Crystal	Symmetry	Case	measured	Theory	Remark	Result
cubic Zr-Ni-In compound ZrNi4In	F-43m	-	-	SevenNet-l3i5 (machine-learned potential)	-	mean atomic volume 14 Å^3/atom
monoclinic ordered GaP0.4As0.4Sb0.2	Cm	-	-	DFT (PBEsol)	-	hole effective mass (harmonic mean over directions) 0.104 m_0
hexagonal diamond (carbon)	-	-2% equibiaxial strain in (0001)	unstrained C (P63/mmc): volume 5.66 Å³/atom (diffraction)	LCBOP (force field)	-	mean atomic volume 5 Å^3/atom
B2 nickel monoaluminide	-	-	-	WC	-	electronic DOS in a window of about ±0.2 eV centered on the Fermi energy 0.423 states/eV per atom; average Fermi velocity 6.942 10⁵ m/s
α-BIBO	C2	-1.6% strain applied along the [001] axis	unstrained BiB3O6 (C2): highest zone-centre phonon 1484 cm⁻¹ (single crystal, 300 K, polarized infrared reflectivity)	DFT (PBEsol)	without LO-TO splitting	ω_max(Γ) 1458 cm-1
tetragonal TiTaC2 (titanium tantalum carbide)	P4/mmm	-	-	optB86b-vdW	-	electronic DOS in a window of about ±0.2 eV centered on the Fermi energy 0.302 states/eV per atom; average Fermi velocity 6.758 10⁵ m/s
cubic Mg-In compound MgIn3	Pm-3m	-	-	DFT (PBEsol)	-	calculated Eg 0.0 eV
trigonal GaAl2N3 (gallium aluminum nitride)	P-3m1	+3.6% biaxial strain parallel to (10-10), zero out-of-plane strain	GaAl2N3 (alloy, P63mc): band gap 4.87 eV (film, optical transmittance and reflectance)	HSE06@PBE	-	calculated Eg^dir 4.482 eV
SnGe3SSe2Te	Pmm2	-	-	DFT (PBEsol)	-	mass density 5.734 g/cc; average distance from each atom to its closest neighbor 2.698 Å; lattice parameter along the a axis 3.988 Å; lattice parameter b 5.737 Å; c 8.279 Å; average distance from the Ge site to its 6 nearest neighbors 2.863 Å
tetragonal ordered Ba0.5Sr0.5HfO3	P4/mmm	-	-	WC	doubtful: it includes the strain energy of another functional's geometry	formation enthalpy -3.6 eV atom⁻¹
trigonal Al2GaAsSb2	P3m1	-	-	DFT (PBE)	-	average electron effective mass 0.07 m_0
tetragonal Cd7S5Se2	I-4m2	+1.12% [001]/[110] shear strain	-	PET-OMAD-S (machine-learned potential)	-	total energy per atom referenced to zero strain 0.233 meV/atom; σ_shear 0.258 GPa
monoclinic GeSi2N4	Pm	-1.2% equibiaxial strain in (100)	-	DFT-LDA	-	mean atomic volume 11 Å^3/atom
tetragonal Zr-Ga compound ZrGa3	I4/mmm	-	-	DFT (PBEsol)	-	lowest q = 0 optical phonon frequency ν_opt (minus sign if imaginary) 52.72 cm-1
monoclinic GaMgSe2I	P2/m	-	-	DFT (PBEsol)	-	hole effective mass (harmonic mean over directions) 0.382 m_0
Zn4Te3S	Cm	P1 order with 46% unlike pairs	-	Stillinger-Weber (force field)	-	E − E(Cm ordering) -9.313 meV/atom
CuSn4	Ccce	-2% biaxial strain in the (001) plane	-	DFT (PBE)	-	total energy per atom referenced to zero strain 6.617 meV/atom; average in-plane stress (tensile positive) -1.897 GPa
rhombohedral B2AsSb	R3m	-1% strain applied along the [0001] axis	-	HSEsol	-	calculated Eg 1.3 eV
ZrBr2 (zirconium(II) bromide)	-	two-dimensional crystal, same cell size and shape as ZrI2	-	DFT-LDA	-	EA 4.0 eV
monoclinic ordered Sn0.5Si1.5GeC	Pm	+1.6% biaxial strain parallel to (010), zero out-of-plane strain	-	r2SCAN meta-GGA	-	electronic DOS in a window of about ±0.2 eV centered on the Fermi energy 0.039 states/eV per atom; total energy per atom referenced to zero strain 7.670 meV/atom; average in-plane stress (tensile positive) 4.570 GPa
trigonal MnSc2GeTe5	P3m1	-	-	rev-vdW-DF2	-	calculated Eg 0.0 eV
tetragonal ordered Ga0.8Al0.2P0.2As0.8	I-4m2	-	-	PBE+D3	-	formation enthalpy -0.4 eV atom⁻¹
tetragonal LuBiTi2O6 (lutetium bismuth titanium oxide)	P4/mmm	-	-	DFT-LDA	without LO-TO splitting	ω_max(Γ) 759 cm-1
Ge3SiO8	C2/m	+2.25% uniaxial strain along [100]	-	PET-OMat-S+D3(BJ) (machine-learned potential)	-	mean atomic volume 9 Å^3/atom